First-principles data

r2SCAN run on W3HfS8 (P-6m2) finished: calculated E_gap = 0.0 eV
LDA run on chalcopyrite CuGaSe2, -0.8% biaxial strain in the (001) plane finished: minimum optical phonon frequency ω_min at the Γ point (imaginary modes negative) = 67.91 cm⁻¹
GFN1-xTB (tight binding) run on ordered InP0.2As0.8 (I-4m2) finished: volume per atom = 28 Å3/atom
PBE run on Mo3ReS4Se4 (Pm), -2.4% biaxial strain in the (001) plane finished: DOS near E_F (about ±0.4 eV) = 0.221 states/eV per atom
MACE-MPA-0 (machine-learned potential) run on Ti4Hf4CN7 (Amm2) (remark: without LO-TO splitting) finished: ω_max(Γ) = 582 cm⁻¹
PBE run on SnPtS4, isolated sheet finished: EA = 4.9 eV
LAK run on Mn2ZrTiO6 (R3), +1.5% biaxial strain in the (0001) plane finished: largest on-site spin moment = 4.445 μB
PBEsol run on BaPtO2 (R-3m) (remark: doubtful: it includes the strain energy of another functional's geometry) finished: formation energy = -1.3 eV per atom
PBEsol run on CeMo2CSi2 (P4/mmm), +1.5% biaxial strain in the (110) plane finished: lattice parameter a = 4.190 Å, length of lattice vector c = 5.377 Å, crystallographic density D_x = 7.043 g cm⁻³, nearest-neighbor distance averaged over all atoms = 2.284 Å, shortest center-to-vertex distance in the Mo coordination polyhedron = 2.095 Å, maximum first-shell bond length around molybdenum = 2.095 Å; vs lab value: unstrained CeMo2CSi2 (tetragonal CeCr2Si2C-type, P4/mmm): a = 4.213, c = 5.376 Å
rev-vdW-DF2 run on BN (P-6m2), started as P-6m2 finished: arithmetic mean of the Voigt and Reuss shear moduli = 96.33 GPa, aggregate Young's modulus Y (VRH) = 235.1 GPa, elastic modulus C11 = 889.1 GPa, elastic modulus C12 = 201.2 GPa, elastic modulus C13 = -0.58 GPa; vs lab value: BN (hexagonal, P63/mmc): Young's modulus = 85.495 GPa (ceramic, 298 K, hot-pressed, parallel to pressing); BN (zincblende, F-43m): shear modulus = 399 GPa (single crystal, Brillouin scattering)
WC run on ZrTiNb4N6 (C2), at 6 GPa finished: DOS near E_F (about ±0.4 eV) = 0.374 states/eV per atom
GFN1-xTB (tight binding) run on In3Ga2BN6 (P3m1) finished: volume per atom = 14 Å3/atom
PBEsol run on TiSi2O6 (C2), +0.8% uniaxial strain along [010] finished: directionally averaged hole effective mass (harmonic mean) = 2.696 m_0
PET-MAD-S 1.6 (machine-learned potential) run on ordered Ta0.5Nb0.5C (P-6m2) (remark: without LO-TO splitting) finished: ω_max(Γ) = 695 cm⁻¹
GW (G0W0@PBE) run on half-Heusler ScNiSb (F-43m) finished: calculated E_gap = 0.8 eV; vs lab value: band gap = 0.38 eV (Arrhenius fit of resistivity)
PET-OMAD-S (machine-learned potential) run on CaCuP (P63/mmc), +3% uniaxial strain along [0001], other dimensions held (remark: without LO-TO splitting) finished: ω_max(Γ) = 294 cm⁻¹
MACE-MPA-0 (machine-learned potential) run on Y3AlO6 (Cm) finished: arithmetic mean of the Voigt and Reuss shear moduli = 40.60 GPa, aggregate Young's modulus Y (VRH) = 102.5 GPa
MACE-MPA-0 (machine-learned potential) run on HfTi3Ge2Si6 (P2) finished: volume per atom = 15 Å3/atom
PBE0 run on In3GaP4 (P-43m) finished: calculated direct band gap = 2.447 eV; vs lab value: In0.75Ga0.25P (P63mc): band gap = 1.6 eV (nanostructure, 10 K, photoluminescence assigned to band-to-band emission)
LAK run on HfSnO4 (P-4m2) finished: calculated direct band gap = 2.963 eV
PET-OMat-S (machine-learned potential) run on In5AsSb4 (R3m) finished: arithmetic mean of the Voigt and Reuss shear moduli = 17.35 GPa, aggregate Young's modulus Y (VRH) = 45.45 GPa, elastic modulus C11 = 67.55 GPa, elastic modulus C12 = 29.36 GPa, elastic modulus C13 = 21.90 GPa, elastic modulus C33 = 77.01 GPa
MACE-MPA-0 (machine-learned potential) run on WMo3S8 (Pm) (remark: doubtful: it includes the strain energy of another functional's geometry) finished: formation energy = -0.7 eV per atom
r2SCAN+D3(BJ) run on ordered InSe0.25S0.75 (P-3m1) finished: volume per atom = 27 Å3/atom
LAK run on B1 YSe finished: volume per atom = 25 Å3/atom; vs lab value: volume = 23.76 Å³/atom (diffraction)